Computed values

## CuInS2 (copper indium sulfide) (R3m, no. 160), (11-20) face, 7.8 Å slab
PBEsol results
calculated minimum vertical band gap: 0.329 eV
measured: bulk CuInS2 (chalcopyrite, I-42d): band gap 1.53 eV (single crystal, 300 K, spectroscopic ellipsometry)

## BaLaZr2N5 (P4/mmm)
PBEsol results
DOS near E_F (about ±0.4 eV): 0.577 states/eV per atom

## BaAg2Te2 (barium silver telluride) (Pnma, no. 62), Te-site Sb (SbTe) (site 2 of 2), substitution level 1/16
r²SCAN results
cell parameter a: 11.00 angstrom
cell length b: 4.621 angstrom
lattice parameter c: 11.92 angstrom
avg. dopant–NN distance (4 neighbors): 2.771 angstrom
ΔV/V (per-atom volumes): -0.297 %

## Tl5F3Br2 (C2/m), (010) surface, 8.6 Å film
PBEsol results
valence band maximum below the vacuum level: 5.41 eV

## Ca4InSb (calcium indium antimonide) (P4/mmm, no. 123), Sb-site Sn (SnSb), substitution level 1/4
PET-MAD-S 1.6 (machine-learned potential) results
ΔE_sub: 1.18 eV

## HgZnO2 (mercury zinc oxide) (I-42d, no. 122), (110) face, 7.0 Å slab
HSE06 results
electron affinity: 4.31 eV

## Pt2Cu intermetallic, (0001) slab, around 13 angstroms thick, outermost platinum swapped out for gold
r²SCAN results
DOS near E_F (about ±0.2 eV): 0.462 states/eV per atom

## AgZnAsO4 (I-4), (100) surface, 12.4 Å film
PBEsol results
valence band maximum below the vacuum level: 6.56 eV

## Cr2Mn intermetallic (P-3m1, no. 164), (10-10) face, 10.2 Å slab
r²SCAN results
DOS near E_F (about ±0.2 eV): 1.181 states/eV per atom

## BaPtBi intermetallic (P-6m2, no. 187)
r²SCAN+D3(BJ)-ATM+SOC results
DOS near E_F (about ±0.4 eV): 0.602 states/eV per atom

## Ta7W (P-4m2)
r²SCAN results
DOS near E_F (about ±0.4 eV): 0.943 states/eV per atom
mixing enthalpy (reference states: W and Ta, both in space group Pm-3n): 7.206 meV/atom

## Zr4Co intermetallic (Ibam, no. 72), (010) face, 6.3 Å slab
PET-OMat-S (machine-learned potential) results
surface energy per unit area: 1.31 J m-2

## Fe15Pd intermetallic (Pm-3m, no. 221), neutral H at an interstitial site (H_i), 32-atom simulation cell, Fe-rich chemical potentials
PET-OMat-S (machine-learned potential) results
E_form: 0.15 eV

## BaPd2Sn2 intermetallic (P4/nmm, no. 129), (100) face, 4.7 Å slab
HISS+SOC results
DOS near E_F (about ±0.2 eV): 0.498 states/eV per atom

## La4YSe5 (lanthanum yttrium selenide) (I4/mmm, no. 139)
r²SCAN+rVV10 results
cell volume per atom: 27.3 Å³ per atom

## Mo4Co3 intermetallic (P6/mmm, no. 191)
LDA results
remark: doubtful: it includes the strain energy of another functional's geometry
formation energy per atom: -0.02 eV per atom

## As4Ga5Sb (I-4, no. 82), Ga-site Cd (CdGa) (next to 4 As), substitution level 1/20
HSE06 results
remark: doubtful
ΔE_sub: 1.28 eV

## HfPdSi (P21/m), (010) surface, 7.8 Å film
mBEEF results
work function φ: 4.49 eV

## MnCu3In4 (I4/mmm)
PBEsol+SOC results
remark: doubtful: the cell and its end members may not have kept one structure
MnIn–CuIn mixing energy (P4/mmm endmembers as reference): -33.55 meV/atom

## pyroxene-type BiGaO3
HSE06 results
cell parameter a: 5.440 angstrom
cell length b: 5.124 angstrom
lattice parameter c: 10.06 angstrom
measured: a = 5.416, b = 5.133, c = 9.937 Å (time-of-flight neutron powder diffraction, on the paper's own axes)

## BFe2SiY (I4mm, no. 107)
PBEsol results
remark: doubtful: it relaxed to a cell whose proportions differ from the given one's by over 8%
incompressibility: 139 GPa

## Zr2TiMoC4 (P-1), P substituting for C (next to 2 Mo, 1 Ti and 3 Zr), 1 in 16
r²SCAN results
DOS near E_F (about ±0.4 eV): 0.286 states/eV per atom

## Hf2IrPd intermetallic (C2/m, no. 12)
HSE06 results
DOS near E_F (about ±0.2 eV): 0.525 states/eV per atom

## LaCo2P2 (P4/nmm)
r²SCAN+rVV10 results
DOS near E_F (about ±0.2 eV): 0.509 states/eV per atom
near-E_F spin polarization: -4.78 %
largest local magnetic moment (spin contribution): 0.949 Bohr magnetons
measured: LaCo2P2 (tetragonal, I4/mmm): ordered moment 0.4 μB (for Co)

## Sr3Al2Ge2 (strontium aluminum germanide), (010) slab, around 7 angstroms thick, outermost aluminum swapped out for gallium
AM05 results
work function φ: 2.31 eV

## ScPt2Zn intermetallic (I-4m2, no. 119), (100) face, 7.6 Å slab
PBEsol results
work function φ: 4.28 eV

## NbPdSi (niobium palladium silicide) (Pnma, no. 62), Pd-site Pt (PtPd), substitution level 1/8
HSE06 results
DOS near E_F (about ±0.4 eV): 0.406 states/eV per atom

## layered LiO2Rh (R-3m, no. 166)
HSE06 results
calculated widest gap in the density of states around E_F: 3.419 eV
calculated occupied-unoccupied gap: 3.419 eV

## KAuCdSe2 (potassium gold cadmium selenide) (P-1, no. 2)
PBEsol results
cell parameter a: 5.538 angstrom
cell length b: 7.122 angstrom
lattice parameter c: 7.316 angstrom

## ScAgZnAl intermetallic (F-43m, no. 216), (110) face, 4.5 Å slab
optPBE-vdW results
remark: doubtful: it includes the strain energy of another functional's geometry
surface energy per unit area: 1.16 J m-2

## Al9Ni4Pt2 intermetallic (R3, no. 146)
EAM (force field) results
cell volume per atom: 15.7 Å³ per atom

## AgSn2Sb3 (silver tin antimonide) (Cc, no. 9)
HISS results
DOS near E_F (about ±0.4 eV): 0.052 states/eV per atom